Calculated properties

formula & symmetry & system & method & remark & result & experiment \\
\hline
InBSb$_2$ & P$\bar{4}$m2 & under uniaxial strain of +3% in the [001] direction, other dimensions fixed & DFT-PBE & doubtful & density of states within about 0.2 eV of the Fermi level 0.128 states/eV per atom & - \\
Na2VO3 & Cmc21 & - & DFT-PBEsol & - & volume 13.9 Å³/atom & - \\
orthorhombic NaOH & - & - & HSE06@PBE & - & calculated band gap 4.58 eV & - \\
BiTeCl & P6$_3$mc & +1.5% [0001] uniaxial strain & r²SCAN+SOC & - & calculated smallest direct gap 0.825 eV & BiTeCl (P63mc): band gap = 0.77 eV (an absorption edge that doping may raise slightly, at 5 K, by infrared transmission, on thin flakes) \\
In$_3$Na$_5$O$_4$ & Pmm2 & - & DFT-r2SCAN & - & longest distance from In to its first shell of neighbours 2.261 Å & - \\
WMo3S8 & Pmm2 & - & r²SCAN+rVV10 & - & lattice constant a 3.174 Å; lattice constant b 12.43 Å; lattice constant c 5.499 Å; density 5.575 g/cm³; mean distance to the nearest neighbour 2.404 Å; shortest distance from Mo to its first shell of neighbours 2.404 Å & - \\
HfO2 & P42/nmc & -1.6% uniaxial strain along [100] & GW (G0W0@PBE) & - & calculated smallest direct gap 6.187 eV & unstrained HfO2 (monoclinic, P21/c): smallest direct gap = 5.61 eV (powder, 300 K, diffuse reflectance) \\
Sn$_3$Ge$_3$N$_8$ & Pm & +1% biaxial strain parallel to (001) & PET-MAD-S 1.6 (machine-learned potential) & - & volume 14.6 Å³/atom & - \\
Zn$_4$Te$_3$Se & P$\bar{4}$3m & - & PET-MAD-S 1.6 (machine-learned potential) & without LO-TO splitting & highest zone-center phonon 189 cm-1 & - \\
TiVO$_4$ & Cmmm & +4.5% [001] uniaxial strain & DFT-PBE & - & volume 10.5 Å³/atom & - \\
Al4PAs3 & Pmm2 & - & GFN1-xTB (tight binding) & - & lowest optical phonon at the zone centre (negative if imaginary) 57.55 cm⁻¹ & - \\
InAlB2N4 & Pm & +3% biaxial strain in the (010) plane & DFT-r2SCAN & doubtful & hole mass (harmonic mean over directions) 0.451 m_e & - \\
Ti4CdAlC2 & P-6m2 & - & SCAN & - & density of states within about 0.2 eV of the Fermi level 0.453 states/eV per atom & - \\
LiAg2 & P-62m & -2.4% uniaxial strain along [1-100] & RPBE & - & energy relative to the unstrained cell 2.072 meV/atom; uniaxial stress, positive in tension -1.286 GPa & - \\
Mg$_2$GeCo$_3$O$_6$ & P3m1 & - & CHGNet 0.3.0 (machine-learned potential) & - & lowest optical phonon at the zone centre (negative if imaginary) -100.9 cm⁻¹ & - \\
CsHgBr3 & Pm-3m & -2% uniaxial strain along [111] & DFT-r2SCAN & - & lattice constant a 5.600 Å; density 5.424 g/cm³; mean distance to the nearest neighbour 3.025 Å; shortest distance from Hg to its first shell of neighbours 2.800 Å; longest distance from Hg to its first shell of neighbours 2.800 Å; mean transverse strain 0.724 % & unstrained CsHgBr3 (E2_1 (perovskite type), Pm-3m): a = 5.78 Å \\
Ta$_3$VO$_{10}$ & Pm & - & DFT (LDA) & doubtful & lattice constant b 3.743 Å; mean distance to the nearest neighbour 1.867 Å & - \\
Ga$_6$AlSb$_2$As$_5$ & Cm & - & DFT-PBE & - & volume 25.5 Å³/atom & - \\
K3CrF7 & P4/mbm & - & DFT-PBE & - & magnetic moment 0.18 μB/atom & - \\
MgPbHfTiO6 & Amm2 & at 6 GPa & DFT-r2SCAN & - & hole mass (harmonic mean over directions) 0.684 m_e & - \\
In$_2$Ga$_3$AlN$_6$ & P3m1 & - & PBE0 & - & calculated smallest direct gap 3.099 eV & - \\
cubic diamond (C) & - & -1.5% biaxial (001) strain at constant perpendicular cell length & HSE06+D4 & - & calculated band gap 5.14 eV & unstrained C (diamond, Fd-3m): band gap = 5.47 eV \\
W$_3$MoGeSi$_7$ & I4mm & -3% biaxial strain parallel to (110) & DFT-PBE & - & volume 13.3 Å³/atom & - \\
La$_2$AuAgAl$_6$ & P4mm & -1% [010] uniaxial strain & DFT-PBEsol & - & lattice constant a 4.319 Å; lattice constant c 10.99 Å; density 6.032 g/cm³; mean distance to the nearest neighbour 2.666 Å; shortest distance from Al to its first shell of neighbours 2.493 Å; longest distance from Al to its first shell of neighbours 2.698 Å & - \\